Calculated properties

Calculations on La2InTe4Cl (Pbam) with r2SCAN+rVV10 yield a mass density of 6.53 g/cm3, a formation energy with respect to competing phases of 44 meV atom⁻¹ and a cohesive energy per atom of 4.37 eV/atom.
Calculations on MnUF6 (Fm-3m) (gap: HSE06, wavelength: 589, thickness: 500) with r2SCAN+U with independent particles and HSE06's gap, where absorption reaches 1 per μm yield an E(α = 1 μm⁻¹) of 3.88 eV.
Calculations on LuHfFe3Co (R3m) with r²SCAN yield an average volume per atom of 15 A^3/atom.
With r²SCAN, we obtain for Ca3Cu3ZnAl (Cmc21) a mass density of 4.02 g/cm3, a formation energy with respect to competing phases of 45 meV atom⁻¹, a cohesive energy per atom of 3.06 eV/atom and a DOS(EF) of 0.59 per eV per atom.
With HSE, we obtain for RhTeI (F-43m) a calculated electronic band gap of 1.4 eV.
With r2SCAN+D4, we obtain for Si3I3Cl5 (P1) an average volume per atom of 36 A^3/atom.
Calculations on GeAs (I4mm) with r2SCAN+rVV10 yield a calculated electronic band gap of 0.0 eV. Measurements on GeAs (monoclinic layered, C2/m) find a band gap of 0.8 eV (single crystal, 77 K, scanning tunnelling spectroscopy).
With r²SCAN, we obtain for CeNH (F-43m) an average volume per atom of 13 A^3/atom.
With r²SCAN, we obtain for Ba5Al9 (R-3m) an enthalpy of formation of -0.3 eV/atom.
With r²SCAN, we obtain for Pd2PbBi (Cm) an enthalpy of formation of -0.3 eV/atom.
With an optimally tuned hybrid with spin-orbit coupling, we obtain for Ca4SeS3 (P2/c) a calculated electronic band gap of 4.0 eV.
With r2SCAN+U, we obtain for LaBi3Fe4O12 (Pm) a mass density of 7.25 g/cm3 and a formation energy with respect to competing phases of 39 meV atom⁻¹.
With r²SCAN, we obtain for yttrium borate (Cm) an enthalpy of formation of -3.3 eV/atom.
With r²SCAN, we obtain for Na2FeS2 (Ibam) a magnetic moment per atom of 0.0 μB per atom.
Calculations on ordered PbTe0.5Se0.5 (Pm) with HSE yield a calculated minimum direct energy gap of 0.77 eV. When PbTe0.5Se0.5 (alloy, Fm-3m) is measured, the band gap is 0.3 eV (300 K, optical gap).
With r2SCAN+rVV10, we obtain for BaPbBr4 (P2/c) an enthalpy of formation of -1.8 eV/atom.